Crystal	Symmetry	Case	Method	Remark	Result	lab value
Rb$_{2}$SeBr$_{6}$	Fm-3m	-	r²SCAN	-	polycrystalline Poisson's ratio ν (Hill average) 0.268; aggregate compressional wave velocity V$_{P}$ 2.438 km/s; v$_{t}$ (polycrystal) 1.372 km/s; Debye characteristic temperature from elastic data 141.2 K	-
Zr$_{4}$CN$_{3}$	Pm-3m	-	r²SCAN	-	polycrystalline Poisson's ratio ν (Hill average) 0.233; aggregate compressional wave velocity V$_{P}$ 8.235 km/s; v$_{t}$ (polycrystal) 4.857 km/s; Debye characteristic temperature from elastic data 693.9 K	-
CsCl-type CoAl	-	-	PBEsol	doubtful	polycrystalline Poisson's ratio ν (Hill average) 0.246; aggregate compressional wave velocity V$_{P}$ 7.457 km/s	-
C15 CaPd$_{2}$	-	-	PBE	-	polycrystalline Poisson's ratio ν (Hill average) 0.323; aggregate compressional wave velocity V$_{P}$ 4.452 km/s; v$_{t}$ (polycrystal) 2.276 km/s; Debye characteristic temperature from elastic data 282.9 K	-
Ge$_{3}$N$_{4}$	I-43d	-	PBEsol	-	polycrystalline Poisson's ratio ν (Hill average) 0.275; theoretical Vickers hardness (H$_{v}$, empirical model) 15.10 GPa; aggregate compressional wave velocity V$_{P}$ 7.476 km/s; v$_{t}$ (polycrystal) 4.168 km/s; Debye characteristic temperature from elastic data 615.9 K	Ge3N4 (Fd-3m): Vickers hardness = 28 GPa (load 1 N)
LaB$_{6}$	Pm-3m	-	PBE	-	polycrystalline Poisson's ratio ν (Hill average) 0.202; aggregate compressional wave velocity V$_{P}$ 8.582 km/s; v$_{t}$ (polycrystal) 5.245 km/s; Debye characteristic temperature from elastic data 793.9 K	Poisson's ratio = 0.2, Debye temperature = 396 K
rock-salt ScN	Fm-3m	-	WC	-	polycrystalline Poisson's ratio ν (Hill average) 0.188; aggregate compressional wave velocity V$_{P}$ 9.986 km/s; v$_{t}$ (polycrystal) 6.190 km/s; Debye characteristic temperature from elastic data 908.3 K	Debye temperature = 721 K
antifluorite Mg$_{2}$Ge	-	-	r²SCAN	-	polycrystalline Poisson's ratio ν (Hill average) 0.165; aggregate compressional wave velocity V$_{P}$ 6.242 km/s; v$_{t}$ (polycrystal) 3.953 km/s; Debye characteristic temperature from elastic data 465.7 K	Debye temperature = 363 K
zinc-blende AlP	F-43m	-	LDA	-	polycrystalline Poisson's ratio ν (Hill average) 0.277; theoretical Vickers hardness (H$_{v}$, empirical model) 7.100 GPa; aggregate compressional wave velocity V$_{P}$ 7.988 km/s; v$_{t}$ (polycrystal) 4.438 km/s; Debye characteristic temperature from elastic data 540.7 K	microindentation hardness = 5.5 GPa, Debye temperature = 687 K (300 K)
SnBr$_{4}$	P-43m	-	rev-vdW-DF2	-	polycrystalline Poisson's ratio ν (Hill average) 0.230	-
cubic SrVO$_{3}$	-	-	PBEsol	-	polycrystalline Poisson's ratio ν (Hill average) 0.252; aggregate compressional wave velocity V$_{P}$ 8.031 km/s; v$_{t}$ (polycrystal) 4.624 km/s; Debye characteristic temperature from elastic data 685.3 K	-
RbAu	Pm-3m	in the unit cell of CsAu	r2SCAN+rVV10	-	polycrystalline Poisson's ratio ν (Hill average) 0.195; aggregate compressional wave velocity V$_{P}$ 1.758 km/s; v$_{t}$ (polycrystal) 1.082 km/s; Debye characteristic temperature from elastic data 106.5 K	-
CsCl-type AuMg	-	-	PBEsol	-	polycrystalline Poisson's ratio ν (Hill average) 0.344	-
Mg$_{4}$GeSiO$_{8}$	F-43m	in the unit cell of Mg$_{4}$SnSiO$_{8}$	PBEsol	-	polycrystalline Poisson's ratio ν (Hill average) 0.209; aggregate compressional wave velocity V$_{P}$ 8.242 km/s; v$_{t}$ (polycrystal) 4.998 km/s; Debye characteristic temperature from elastic data 752.7 K	-
ZrC	Fm-3m	in the unit cell of TaC	r2SCAN+rVV10	-	polycrystalline Poisson's ratio ν (Hill average) 0.261; aggregate compressional wave velocity V$_{P}$ 9.771 km/s; v$_{t}$ (polycrystal) 5.561 km/s; Debye characteristic temperature from elastic data 824.8 K	unstrained ZrC (NaCl type, Fm-3m): Debye temperature = 690 K (from elastic constants); unstrained ZrC (face-centred cubic, Fm-3m): Poisson's ratio = 0.2
Ga4As3P	P-43m	-	PBE+D3(BJ)	-	polycrystalline Poisson's ratio ν (Hill average) 0.233; theoretical Vickers hardness (H$_{v}$, empirical model) 6.927 GPa; aggregate compressional wave velocity V$_{P}$ 5.160 km/s; v$_{t}$ (polycrystal) 3.043 km/s; Debye characteristic temperature from elastic data 356.1 K	-
vacancy-ordered double perovskite Cs$_{2}$WCl$_{6}$	-	-	PBE	-	polycrystalline Poisson's ratio ν (Hill average) 0.295; aggregate compressional wave velocity V$_{P}$ 2.558 km/s; v$_{t}$ (polycrystal) 1.380 km/s; Debye characteristic temperature from elastic data 147.8 K	-
rock-salt YAs	-	-	BLYP	-	polycrystalline Poisson's ratio ν (Hill average) 0.217; aggregate compressional wave velocity V$_{P}$ 5.086 km/s; v$_{t}$ (polycrystal) 3.058 km/s; Debye characteristic temperature from elastic data 340.4 K	-
cubic BaSnO$_{3}$	Pm-3m	starting symmetry: Pmmm	rigid-ion Morse (force field)	-	polycrystalline Poisson's ratio ν (Hill average) 0.251; aggregate compressional wave velocity V$_{P}$ 6.207 km/s; v$_{t}$ (polycrystal) 3.581 km/s; Debye characteristic temperature from elastic data 490.7 K	Poisson's ratio = 0.221 (polycrystal, 95% dense, ultrasonic pulse-echo), longitudinal speed of sound = 6.37 km/s (at 95% of full density, at room temperature, by ultrasonic pulse-echo, on a polycrystal), transverse speed of sound = 3814 m/s (cubic, ceramic, about 95% dense, ultrasonic pulse-echo), Debye temperature = 497 K (single crystal, calorimetric, flux-grown, undoped)
CuO	Fm-3m	-	PBE	doubtful	polycrystalline Poisson's ratio ν (Hill average) 0.409; aggregate compressional wave velocity V$_{P}$ 5.693 km/s; v$_{t}$ (polycrystal) 2.232 km/s; Debye characteristic temperature from elastic data 354.8 K	CuO (C2/c): Poisson's ratio = 0.31 (polycrystal, measured elastic data extrapolated to full density), Debye temperature = 390 K (calorimetric, low-temperature heat capacity)
cubic cesium manganese trifluoride	Pm-3m	at the lattice parameters of CsCdF3	PBEsol	-	polycrystalline Poisson's ratio ν (Hill average) 0.278; v$_{t}$ (polycrystal) 2.184 km/s; Debye characteristic temperature from elastic data 277.9 K	-
W$_{2}$IrAg	Pmm2	-	PBE	-	polycrystalline Poisson's ratio ν (Hill average) 0.307; aggregate compressional wave velocity V$_{P}$ 4.891 km/s; v$_{t}$ (polycrystal) 2.581 km/s; Debye characteristic temperature from elastic data 343.2 K	-
Ba$_{2}$ZrSnO$_{6}$	Fm-3m	-	PBEsol	-	polycrystalline Poisson's ratio ν (Hill average) 0.251; aggregate compressional wave velocity V$_{P}$ 6.509 km/s; v$_{t}$ (polycrystal) 3.751 km/s; Debye characteristic temperature from elastic data 510.8 K	-
galena (PbS)	Fm-3m	-	optB88-vdW	-	polycrystalline Poisson's ratio ν (Hill average) 0.256; aggregate compressional wave velocity V$_{P}$ 3.583 km/s; v$_{t}$ (polycrystal) 2.053 km/s; Debye characteristic temperature from elastic data 224.7 K	Poisson's ratio = 0.27 (polycrystal), longitudinal speed of sound = 3450 m/s (300 K, ultrasonic pulse-echo), transverse speed of sound = 1900 m/s (300 K, ultrasonic pulse-echo), Debye temperature = 227 K (200 K, calorimetric)
cuprite (Cu$_{2}$O)	-	-	PBEsol	-	polycrystalline Poisson's ratio ν (Hill average) 0.479; aggregate compressional wave velocity V$_{P}$ 4.683 km/s	Poisson's ratio = 0.454 (single crystal, ultrasonic), longitudinal speed of sound = 4.5 km/s (single crystal)
Cr$_{6}$CdGe	Pm-3	-	PBEsol	-	polycrystalline Poisson's ratio ν (Hill average) 0.288; aggregate compressional wave velocity V$_{P}$ 6.477 km/s; v$_{t}$ (polycrystal) 3.534 km/s; Debye characteristic temperature from elastic data 506.9 K	-
LaIn$_{3}$	Pm-3m	-	PBEsol	-	polycrystalline Poisson's ratio ν (Hill average) 0.264; aggregate compressional wave velocity V$_{P}$ 3.654 km/s; v$_{t}$ (polycrystal) 2.070 km/s; Debye characteristic temperature from elastic data 231.2 K	Debye temperature = 168.5 K (calorimetric, from lattice specific heat above 20 K)
PbTiO$_{3}$	Pm-3m	pressure: 5 GPa	PBEsol	-	polycrystalline Poisson's ratio ν (Hill average) 0.285; aggregate compressional wave velocity V$_{P}$ 6.434 km/s; v$_{t}$ (polycrystal) 3.527 km/s; Debye characteristic temperature from elastic data 515.1 K	PbTiO3 (tetragonal perovskite, P4mm) at ambient pressure: Poisson's ratio = 0.2; PbTiO3 (P4mm) at ambient pressure: Debye temperature = 337 K (polycrystal, calorimetric, specific heat)
MgSnO$_{3}$	Pm-3m	-	PBE	-	polycrystalline Poisson's ratio ν (Hill average) 0.304; aggregate compressional wave velocity V$_{P}$ 7.153 km/s; v$_{t}$ (polycrystal) 3.798 km/s; Debye characteristic temperature from elastic data 537.0 K	-
Cs$_{2}$MoNaF$_{6}$	Fm-3m	-	PBE	-	polycrystalline Poisson's ratio ν (Hill average) 0.288; aggregate compressional wave velocity V$_{P}$ 3.501 km/s; v$_{t}$ (polycrystal) 1.911 km/s; Debye characteristic temperature from elastic data 241.2 K	-
Al$_{4}$P$_{3}$N	P-43m	-	LDA	-	polycrystalline Poisson's ratio ν (Hill average) 0.273; theoretical Vickers hardness (H$_{v}$, empirical model) 8.688 GPa; aggregate compressional wave velocity V$_{P}$ 8.367 km/s; v$_{t}$ (polycrystal) 4.672 km/s; Debye characteristic temperature from elastic data 603.2 K	-
CdS	F-43m	in the unit cell of CdSe	r²SCAN	-	polycrystalline Poisson's ratio ν (Hill average) 0.254; aggregate compressional wave velocity V$_{P}$ 3.750 km/s; v$_{t}$ (polycrystal) 2.152 km/s; Debye characteristic temperature from elastic data 232.4 K	unstrained CdS (P63mc): Poisson's ratio = 0.38, longitudinal speed of sound = 4.5 km/s (single crystal, 300 K, piezoelectrically active mode), transverse speed of sound = 1.79 km/s, Debye temperature = 210 K (300 K)